Computed values

Calculations on SrPbO3 (Pm-3m) with r2SCAN+rVV10 yield a cell volume per atom of 15.0 Å³/atom. Experimentally, SrPbO3 (Pnma) has a volume of 14.54 Å³/atom (diffraction).
With PET-OMat-S+D3(BJ) (machine-learned potential), we obtain for CH3GeNO (#62) (at a pressure of 4 GPa) a cell volume per atom of 10.3 Å³/atom.
Calculations on TiVIr6 (P-6m2) (at 10 GPa) with HSE06 hybrid DFT yield a cell volume per atom of 13.5 Å³/atom.
With DFT (PBEsol), we obtain for WFeB2 (#62) (-1% [001] uniaxial strain) a cell volume per atom of 9.0 Å³/atom.
With PET-OMat-S+D3(BJ) (machine-learned potential), we obtain for Cu2HgSnSSe3 (#8) (-0.5% [001] uniaxial strain) a cell volume per atom of 23.5 Å³/atom.
With HSE06 hybrid DFT, we obtain for CoPt3Ni2Si3 (#44) (+0.5% [001] uniaxial strain) a cell volume per atom of 13.3 Å³/atom.
With BEEF-vdW, we obtain for Ti2OF5 (#44) a cell volume per atom of 15.0 Å³/atom.
Calculations on Mn2BiSb3 (#42) with DFT (PBEsol) yield a cell volume per atom of 20.7 Å³/atom.